DFT results

In experiments on SnSe (Fm-3m), the volume is 27.27 Å³/atom (diffraction). SnSe (space group Pmn2₁, No. 31) was studied in r²SCAN, where its atomic volume equals 29.6 Å³ per atom.
KZnGaAs₂ (space group Pnma, No. 62) was studied in HSE06+D3, where its atomic volume equals 21.9 Å³ per atom.
As measured, La2O2Te (I4/mmm) has a volume of 22.13 Å³/atom (diffraction). La₂O₂Te (space group I4/mmm, No. 139) was studied in r2SCANh, where its atomic volume equals 22.4 Å³ per atom.
KZnGa₃P₄ (space group P3m1, No. 156) was studied in r²SCAN, where its atomic volume equals 21.4 Å³ per atom.
Within r2SCAN+rVV10, BaSrMg₂Zn₂P₄ (space group P3̄m1, No. 164) is found to have an atomic volume of 22.4 Å³ per atom.
HfTiSi2Te2 (space group P4mm) was studied in r2SCAN+D4, where its atomic volume equals 21.4 Å³ per atom.
Experimentally, KCuFe(PO4)2 (P21/c) has a volume of 12.39 Å³/atom (293 K, diffraction). Within r2SCAN+U, KCuFe(PO₄)₂ (space group P2₁/c, No. 14) is found to have an atomic volume of 12.5 Å³ per atom.
Within GGA-PBEsol, HoCoNiB₂ (space group I4̄m2, No. 119) is found to have an atomic volume of 11.1 Å³ per atom.
LiRaN (space group Pnma) was studied in r2SCAN+rVV10, where its atomic volume equals 19.6 Å³ per atom.
Sb2O2(SO4) (space group C2/c) was studied in r²SCAN, where its atomic volume equals 14.2 Å³ per atom.
AgRuO4 (space group I41/a) was studied in r²SCAN, where its atomic volume equals 12.9 Å³ per atom.
LiAgSe2 (space group P21/c) was studied in r2SCAN+rVV10, where its atomic volume equals 20.6 Å³ per atom.
Sr₂Sc₂Ta₃Fe₂Co₂Sb₅S₂ (space group I4̄m2, No. 119) was studied in r²SCAN, where its atomic volume equals 20.6 Å³ per atom.
Within r²SCAN, Ra₂HgSn (space group Amm2, No. 38) is found to have an atomic volume of 42.5 Å³ per atom.
Hg₂TlBi₂ (space group I4/mmm, No. 139) was studied in r2SCAN+rVV10, where its atomic volume equals 28.4 Å³ per atom.
PbSb₄Te₇ (space group P3̄m1, No. 164) was studied in rev-vdW-DF2, where its atomic volume equals 33.0 Å³ per atom.